C6H18Cl2O6P2Pd (Cc): theory against experiment

Volume
- calculated, r2SCAN+rVV10: 10.19 Å³/atom
- lab: 10.82 Å³/atom (125 K, diffraction)